First-principles data

Q: What does EAM (force field) give for Pt$_4$Cu$_3$Al [#12] (remark: doubtful: it relaxed to a cell whose proportions differ from the given one's by over 8%)?
A: The elastic constant C44 is 80.11 GPa, the Poisson's ratio (Hill average) is 0.370, the longitudinal speed of sound in a polycrystal is 4.147 km/s, the transverse speed of sound in a polycrystal is 1.881 km/s and the elastic Debye temperature is 265.9 K.

Q: What does DFT-LDA give for TlCuS [#129]?
A: The elastic constant C44 is 11.48 GPa and the Poisson's ratio (Hill average) is 0.362.

Q: What does GGA-PBEsol give for Ba$_2$LaRhO$_6$ [#225]?
A: The elastic constant C44 is 23.84 GPa, the largest spin moment on one atom is 0.988 μB, the Poisson's ratio (Hill average) is 0.350, the longitudinal speed of sound in a polycrystal is 5.426 km/s, the transverse speed of sound in a polycrystal is 2.603 km/s and the elastic Debye temperature is 350.9 K.

Task: estimate the PET-OMat-S (machine-learned potential) result for PtNi3Al4 [I4/mmm].
Answer: elastic constant C44 106.2 GPa, Poisson's ratio (Hill average) 0.342, longitudinal speed of sound in a polycrystal 5.554 km/s, transverse speed of sound in a polycrystal 2.719 km/s and elastic Debye temperature 389.2 K

Q: What does PET-OMAD-S (machine-learned potential) give for Hf2In4Ga [P4/mbm]?
A: The elastic constant C44 is 52.35 GPa, the Poisson's ratio (Hill average) is 0.250, the longitudinal speed of sound in a polycrystal is 3.882 km/s, the transverse speed of sound in a polycrystal is 2.240 km/s and the elastic Debye temperature is 265.2 K.

Task: estimate the r²SCAN+D3(BJ) result for SrTl$_2$O$_2$ [#166].
Answer: elastic constant C44 16.63 GPa and Poisson's ratio (Hill average) 0.284

Task: estimate the PET-MAD-S 1.6 (machine-learned potential) result for Ti$_6$CN$_2$ [#136].
Answer: elastic constant C44 132.2 GPa, Poisson's ratio (Hill average) 0.245, longitudinal speed of sound in a polycrystal 8.574 km/s, transverse speed of sound in a polycrystal 4.986 km/s and elastic Debye temperature 708.5 K

Q: What does MACE-MPA-0 (machine-learned potential) give for Ag$_9$Cu [#83]?
A: The elastic constant C44 is 41.76 GPa, the Poisson's ratio (Hill average) is 0.361, the longitudinal speed of sound in a polycrystal is 3.494 km/s, the transverse speed of sound in a polycrystal is 1.629 km/s and the elastic Debye temperature is 210.4 K.

Task: estimate the SevenNet-l3i5 (machine-learned potential) result for Fe7Co [P-6m2].
Answer: elastic constant C44 98.60 GPa, Poisson's ratio (Hill average) 0.301, longitudinal speed of sound in a polycrystal 6.582 km/s, transverse speed of sound in a polycrystal 3.509 km/s and elastic Debye temperature 527.6 K

Task: estimate the EAM (force field) result for CoAg$_2$Cu$_2$ [#139].
Answer: elastic constant C44 60.17 GPa, Poisson's ratio (Hill average) 0.361, longitudinal speed of sound in a polycrystal 4.226 km/s, transverse speed of sound in a polycrystal 1.970 km/s and elastic Debye temperature 272.7 K

Task: estimate the SevenNet-l3i5 (machine-learned potential) result for Ba$_3$Ta$_2$TiO$_9$ [#164].
Answer: elastic constant C44 79.20 GPa, Poisson's ratio (Hill average) 0.281, longitudinal speed of sound in a polycrystal 5.752 km/s, transverse speed of sound in a polycrystal 3.174 km/s and elastic Debye temperature 437.9 K

Q: What does PET-OMat-S (machine-learned potential) give for Mo$_2$CuAl$_3$ [#194]?
A: The elastic constant C44 is 82.82 GPa, the highest zone-centre vibration of the computed cell is 565.9 cm⁻¹, the Poisson's ratio (Hill average) is 0.258, the longitudinal speed of sound in a polycrystal is 6.500 km/s, the transverse speed of sound in a polycrystal is 3.712 km/s and the elastic Debye temperature is 506.3 K.

Q: What does MACE-MPA-0 (machine-learned potential) give for ZnSnO$_3$ [#167]?
A: The elastic constant C44 is 77.39 GPa, the highest zone-centre vibration of the computed cell is 663.0 cm⁻¹, the Poisson's ratio (Hill average) is 0.296, the longitudinal speed of sound in a polycrystal is 6.477 km/s, the transverse speed of sound in a polycrystal is 3.485 km/s and the elastic Debye temperature is 507.4 K.

Q: What does EAM (force field) give for Co3Pt4Ni [I4/mmm]?
A: The elastic constant C44 is 94.05 GPa, the Poisson's ratio (Hill average) is 0.373, the longitudinal speed of sound in a polycrystal is 4.370 km/s, the transverse speed of sound in a polycrystal is 1.964 km/s and the elastic Debye temperature is 281.9 K.

Q: What does MACE-MPA-0 (machine-learned potential) give for tetragonal Au1 Mg1 N1 Ni2 [P4/mmm, tetragonal]?
A: The elastic constant C44 is 41.34 GPa and the Poisson's ratio (Hill average) is 0.317.

Task: estimate the PET-OMAD-S (machine-learned potential) result for InAlBi$_2$ [#122].
Answer: elastic constant C44 23.41 GPa, Poisson's ratio (Hill average) 0.305, longitudinal speed of sound in a polycrystal 3.051 km/s, transverse speed of sound in a polycrystal 1.615 km/s and elastic Debye temperature 164.6 K

Q: What does GGA-PBEsol give for CoSb$_2$O$_6$ [#162] (remark: not the ground state)?
A: The elastic constant C44 is 52.21 GPa, the largest spin moment on one atom is 2.612 μB, the Poisson's ratio (Hill average) is 0.323, the longitudinal speed of sound in a polycrystal is 5.902 km/s, the transverse speed of sound in a polycrystal is 3.020 km/s and the elastic Debye temperature is 446.8 K.
As measured, CoSb2O6 (P42/mnm) has an ordered moment of 3.3 μB (for Co, give or take 0.2, extrapolated to 0 K, by neutron diffraction).

Q: What does MACE-MPA-0 (machine-learned potential) give for Ti$_4$NiCu [#123]?
A: The elastic constant C44 is 85.53 GPa, the Poisson's ratio (Hill average) is 0.338, the longitudinal speed of sound in a polycrystal is 6.155 km/s, the transverse speed of sound in a polycrystal is 3.044 km/s and the elastic Debye temperature is 411.8 K.

Task: estimate the PET-OMAD-S (machine-learned potential) result for ZrTiSi [#139].
Answer: elastic constant C44 73.16 GPa and Poisson's ratio (Hill average) 0.279

Q: What does MACE-MPA-0 (machine-learned potential) give for MnPt7Ge2 [I4/mmm]?
A: The elastic constant C44 is 63.97 GPa, the Poisson's ratio (Hill average) is 0.369, the longitudinal speed of sound in a polycrystal is 3.982 km/s, the transverse speed of sound in a polycrystal is 1.817 km/s and the elastic Debye temperature is 241.0 K.

Task: estimate the MACE-MPA-0 (machine-learned potential) result for Ti$_4$CrAlC$_2$ [#187].
Answer: elastic constant C44 55.18 GPa, Poisson's ratio (Hill average) 0.294, longitudinal speed of sound in a polycrystal 7.191 km/s, transverse speed of sound in a polycrystal 3.884 km/s and elastic Debye temperature 539.6 K

Task: estimate the PET-OMat-S (machine-learned potential) result for RbMgSbBr$_6$ [#149].
Answer: elastic constant C44 4.39 GPa, Poisson's ratio (Hill average) 0.323, longitudinal speed of sound in a polycrystal 2.300 km/s, transverse speed of sound in a polycrystal 1.177 km/s and elastic Debye temperature 116.1 K

Q: What does MACE-MPA-0+D3(BJ) (machine-learned potential) give for Cd$_3$Hg$_2$S$_2$Se$_3$ [#160]?
A: The elastic constant C44 is 9.40 GPa and the Poisson's ratio (Hill average) is 0.396.

Q: What does PET-MAD-S 1.6 (machine-learned potential) give for CaIr$_2$GaSi [#129]?
A: The elastic constant C44 is 49.82 GPa, the Poisson's ratio (Hill average) is 0.336, the longitudinal speed of sound in a polycrystal is 4.620 km/s, the transverse speed of sound in a polycrystal is 2.294 km/s and the elastic Debye temperature is 296.5 K.